{"compound": "rhombohedral Al2Ga2BP5", "space_group": "R3m, no. 160", "method": "HSE06 hybrid DFT", "computed VBM–CBM gap [eV]": 1.6}
{"compound": "monoclinic Cd2MgSeSTe", "space_group": "Cm, no. 8", "system": "biaxially strained by +1% in the (001) plane", "method": "RS-DDH", "computed VBM–CBM gap [eV]": 2.2}
{"compound": "La4Y2O9", "space_group": "P-3m1", "method": "DD-RSH-CAM", "computed VBM–CBM gap [eV]": 6.6}
{"compound": "chalcopyrite CdSiP2", "measured": "band gap = 2.2 eV", "method": "HISS", "computed VBM–CBM gap [eV]": 2.3}
{"compound": "MgAl2O4 spinel", "space_group": "Fd-3m", "system": "-3% uniaxial strain along [111]", "method": "GGA-PBEsol", "computed VBM–CBM gap [eV]": 5.2}
{"compound": "cubic Ga2Sc6N", "space_group": "Fm-3m, no. 225", "system": "biaxially strained by +0.5% in the (001) plane", "method": "AM05", "computed VBM–CBM gap [eV]": 0.0}
{"compound": "MgGaAsO", "space_group": "Pca21", "method": "HSE06 hybrid DFT", "computed VBM–CBM gap [eV]": 1.8}
{"compound": "tetragonal AlGaScN3", "space_group": "I4mm, no. 107", "method": "rSCAN", "computed VBM–CBM gap [eV]": 1.2}
{"compound": "tetragonal Zr3GeO8", "space_group": "I-42m, no. 121", "system": "under +1.5% shear between [001] and [110]", "method": "HISS", "computed VBM–CBM gap [eV]": 6.6}
{"compound": "monoclinic VLiSeS2", "space_group": "Cm, no. 8", "method": "GGA-PBEsol", "remark": "doubtful: it relaxed to a cell whose proportions differ from the given one's by over 8%", "computed VBM–CBM gap [eV]": 0.6}
{"compound": "tetradymite (Bi2Te2S)", "space_group": "R-3m", "system": "+3.6% shear strain between [11-20] and [0001]", "measured": "unstrained Bi2Te2S (R-3m): band gap = 0.22 eV (polycrystal, from the Seebeck coefficient against temperature)", "method": "HSE06 hybrid DFT", "computed VBM–CBM gap [eV]": 0.7}
{"compound": "3R-InSe", "system": "biaxially strained by -2% in the (0001) plane", "measured": "unstrained InSe (layered bulk crystal, polytype not specified, R3m): band gap = 1.35 eV (optical transmission)", "method": "r²SCAN+D3(BJ)", "computed VBM–CBM gap [eV]": 1.2}
{"compound": "rhombohedral CdPbS2", "space_group": "R-3m, no. 166", "method": "evGW@r²SCAN", "computed VBM–CBM gap [eV]": 1.6}
{"compound": "Sr2AuO2Br", "space_group": "R-3m", "system": "on the lattice of Sr2AgO2Br", "method": "HSE06 hybrid DFT", "computed VBM–CBM gap [eV]": 4.0}
{"compound": "orthorhombic Ag2SO4", "space_group": "Fddd", "measured": "band gap = 3.86 eV (orthorhombic, powder, 300 K, UV-vis-NIR diffuse reflectance)", "method": "HSE06 hybrid DFT", "computed VBM–CBM gap [eV]": 2.9}
{"compound": "orthorhombic Al2BAs2Sb", "space_group": "Imm2, no. 44", "system": "constrained to the Ga2BAs2Sb lattice", "method": "r2SCAN meta-GGA", "computed VBM–CBM gap [eV]": 1.1}